Simulation summary

Compound	Symmetry	System	Method	Remark	Result	experimental value
Sn2Si3GeN8	No. 6	-	PET-MAD-S 1.6 (machine-learned potential)	-	energy of formation -0.48 eV/atom	-
Co2Ru2NbTa	No. 44	-	WC	-	density of states within about 0.2 eV of the Fermi level 1.335 states/eV per atom	-
TiZrBa2O6	No. 25	-0.75% uniaxial strain along [001]	r2SCAN	doubtful	hole mass (harmonic mean over directions) 1.319 m_e	-
Ga4Al2P5As	Cm	+1% biaxial strain in the (001) plane	PBE	-	mean electron mass 0.16 m_e	-
HfWS3Se	-	2D form	PBE	-	mean distance to the nearest neighbour 2.479 Å; height between the outermost atoms 3.314 Å; lattice constant a 3.359 Å; lattice constant b 5.940 Å; mean distance from the Hf site to its 6 nearest neighbours 2.567 Å	-
VWO5	I4mm	at 12 GPa	PBE	-	change in volume -8.478 %	-
CSi5N8	No. 82	-1.5% uniaxial strain along [001]	PBEsol	-	mean transverse strain 0.481 %	-
Sn2In3Ag3	No. 25	at 1 GPa	PBE	-	volume 23.5 Å³/atom	-
TaP	P-6m2	-	vdW-DF-C09	-	density of states within about 0.2 eV of the Fermi level 0.153 states/eV per atom	-
Ni2AsSb	P-6m2	at 4 GPa	SCAN	-	density of states within about 0.2 eV of the Fermi level 0.413 states/eV per atom; mean Fermi velocity 6.771 10⁵ m/s	-
fluorite-type nickel disilicide	-	-	revPBE	-	calculated band gap 0.00 eV	-
Pb5C2Ge3	No. 119	-	PBE	-	density of states within about 0.2 eV of the Fermi level 0.191 states/eV per atom	-
chalcostibite-type copper antimony diselenide	-	-1.5% biaxial strain in the (001) plane	MACE-MPA-0 (machine-learned potential)	-	energy relative to the unstrained cell 2.332 meV/atom; mean in-plane stress, positive in tension -1.020 GPa	-
NiPtFe2	No. 25	-	PBEsol	-	volume 12.1 Å³/atom	-
NbTa2TiC4	No. 160	+2% biaxial strain in the (0001) plane	PET-MAD-S 1.6 (machine-learned potential)	-	energy relative to the unstrained cell 11.29 meV/atom; mean in-plane stress, positive in tension 8.291 GPa	-
antiperovskite GaMn3C	No. 221	spins ferromagnetic	PBEsol	-	net moment 0.78 μB/atom	GaMn3C (Pm-3m): saturation moment per atom = 0.6622 μB (powder, in a saturating field, 4.2 K, high-field magnetisation)
PdLi2O2	No. 71	-	PBE	-	lowest optical phonon at the zone centre (negative if imaginary) 209.8 cm⁻¹; mean electronic relative permittivity 5.394; long-wavelength refractive index (mean over directions) 2.322	-
In2CaSi2	No. 99	-	PET-OMat-S (machine-learned potential)	-	elastic constant C44 15.60 GPa; Poisson's ratio (Hill average) 0.305; longitudinal speed of sound in a polycrystal 4.203 km/s; transverse speed of sound in a polycrystal 2.227 km/s; elastic Debye temperature 242.6 K	-
Al8Co2TaTi	No. 44	+2% biaxial strain in the (001) plane	PBEsol	-	longest distance from Ti to its first shell of neighbours 3.055 Å; strain normal to the (001) plane -1.607 %	-
SnVAs2Cl2	No. 10	at 0.5 GPa	LDA	-	density of states within about 0.2 eV of the Fermi level 0.570 states/eV per atom; spin polarisation near the Fermi level 29.91 %; largest spin moment on one atom 0.511 μB	-
ReSSe	-	2D form	PBEsol	doubtful	work function 4.32 eV	-
NiAs-type nickel bismuthide	-	-	LDA	-	density of states within about 0.2 eV of the Fermi level 0.668 states/eV per atom; mean Fermi velocity 5.891 10⁵ m/s	-
Ni2GeSi	No. 31	-1.5% biaxial strain in the (001) plane	PET-MAD-S 1.6 (machine-learned potential)	-	volume 12.4 Å³/atom	-
InCuCoSb	No. 31	+2.4% biaxial strain in the (001) plane, other dimensions held	PBE	-	calculated band gap 0.00 eV	-